| formula | symmetry | case | method | calculated band gap [eV] | experiment |
|---|---|---|---|---|---|
| Ti₄C₃ | No. 166 | (101̄0) in-plane biaxial strain of -3% | GGA-PBEsol | 0.00 | - |
| HgGaSSe | - | sheet | GGA-PBE | 0.00 | - |
| Ti₄Ni₄GeSi₃ | No. 6 | applied [010]–[001] shear of +6.75% | GGA-PBEsol | 0.00 | - |
| Mg₂TiSiO₆ | No. 146 | under uniaxial strain of +3% in the [0001] direction, other dimensions fixed | PBE0 | 5.84 | - |
| LiC | No. 187 | - | PBEsol+D3(BJ) | 0.00 | - |
| cubic BaMoO₃ | - | P = 15 GPa | PW91+U | 0.00 | - |
| Bi₃SbSe₃Te₃ | No. 8 | (001) in-plane biaxial strain of +2% | HSE06@PBE | 0.93 | - |
| SnGeS₂ | No. 99 | - | GGA-PBE | 0.32 | - |
| CsAu3Se2 | P-3m1 | -2.25% biaxial strain in the (10-10) plane | r²SCAN | 2.07 | - |
| ScIn₂GaO₆ | No. 146 | - | GW (G₀W₀@PBE) | 3.86 | - |
| NaLaTi₂O₆ | No. 38 | at the lattice parameters of NaLaHf₂O₆ | GGA-PBE | 2.32 | - |
| GeS | No. 63 | - | rev-vdW-DF2 | 0.42 | GeS (orthorhombic, Pnma): band gap = 1.8 eV |
| Ba₃Ti₂SnO₉ | No. 123 | - | GGA-PBE | 1.87 | - |
| Al₃Ta₃N₈ | No. 174 | - | HSE06@PBE | 2.07 | - |
| ZnGa2Te4 | C2 | - | PBE+D3 | 1.10 | ZnGa2Te4 (phase not stated): band gap = 1.35 eV (298 K, structure uncertain) |
| clausthalite (PbSe) | - | - | r2SCAN+rVV10 | 0.56 | band gap = 0.27 eV (approximate) |
| WO2 | - | sheet | DFT-LDA | 1.36 | - |
| Ag₃Zn₃AlSn | No. 6 | at the lattice parameters of Ag₃Zn₃InSn | GGA-PBEsol | 0.00 | - |
| Ba₂ZrTiO₆ | No. 44 | at the lattice parameters of Pb₂ZrTiO₆ | HSEsol | 3.70 | unstrained Ba2ZrTiO6 (alloy, Pm-3m): band gap = 3.3 eV (diffuse reflectance) |
| GeSi₇ | No. 121 | - | GGA-PBE | 0.52 | - |
| B1 PbS | - | applied [001]–[110] shear of +2.4% | GW (G₀W₀@PBE) | 0.63 | unstrained PbS (Fm-3m): band gap = 0.41 eV (powder, diffuse reflectance) |
| Sb₂GaP₂As | No. 156 | at the lattice parameters of In₂GaP₂As | HSE06+D3(BJ) | 0.00 | - |
| Mg2ZnHgSTe3 | Pmm2 | +0.5% biaxial strain in the (001) plane | r²SCAN | 1.04 | - |
| Ru11Mo | Pmm2 | - | vdW-DF-C09 | 0.00 | - |